First-principles data

TaCuRb<sub>2</sub>Se<sub>4</sub>(010) surface (No. 70), 10.4 Å film by DFT-PBEsol -> ionization energy 4.45 eV
Cu<sub>13</sub>Au<sub>3</sub> (No. 38), neutral boron at an interstitial site (B<sub>i</sub>), 32-atom cell, Au-rich by DFT (r2SCAN) -> formation energy 1.65 eV
In<sub>4</sub>CuAg (No. 69), zinc incorporated on the copper sublattice (ZnCu), 1 in 4 by DFT-PBEsol -> substitution energy 0.16 eV
HfZr2NbZn8 (Cm), neutral Hf-on-Zn antisite (site 3 of 4), 36-atom cell, from the pure elements by MACE-MPA-0 (machine-learned potential) -> formation energy 0.84 eV
CuCa<sub>2</sub>O<sub>2</sub>Cl<sub>2</sub>(100) surface (No. 139), 9.6 Å film by hybrid DFT (HSE06) -> calculated band gap 0.00 eV; vs experiment: bulk CuCa2O2Cl2 (I4/mmm): band gap 2.0 eV (single crystal, 77 K, scanning tunnelling spectroscopy)
AlCu<sub>2</sub>Pt(010) surface (No. 12), 5.5 Å film by DFT (LDA) (remark: doubtful: it includes the strain energy of another functional's geometry) -> surface energy 2.37 J/m2
Sn<sub>3</sub>La<sub>3</sub>Ca<sub>2</sub> (No. 193), neutral lanthanum monovacancy (VLa), 32-atom cell, from the pure elements by vdW-DF-cx (remark: doubtful: it includes the strain energy of another functional's geometry) -> formation energy 2.78 eV
CuPt<sub>4</sub>NiCo<sub>4</sub> (No. 8) by PET-OMat-S (machine-learned potential) -> transverse speed of sound in a polycrystal 2.202 km/s, elastic Debye temperature 312.1 K
In5P3As2 (C2), (100) surface, 14.1 Å film by SevenNet-l3i5+D3(BJ) (machine-learned potential) -> surface energy 0.89 J/m2
CsCl-type RuSi (Pm-3m) by MS-B86bl -> density of states within about 0.4 eV of the Fermi level 0.129 states/eV per atom
In3Ga4AlP8 (Pm), neutral Ga-on-In antisite (site 1 of 3), 32-atom cell, from the pure elements by DFT-PBEsol -> formation energy -0.44 eV
AlCs<sub>6</sub>Sb<sub>3</sub> (No. 11), tin incorporated on the antimony sublattice (SnSb) (8-fold site), 1 in 12 by DFT (r2SCAN) -> net spin moment of the cell 1 μB, largest spin moment on one atom 0.228 μB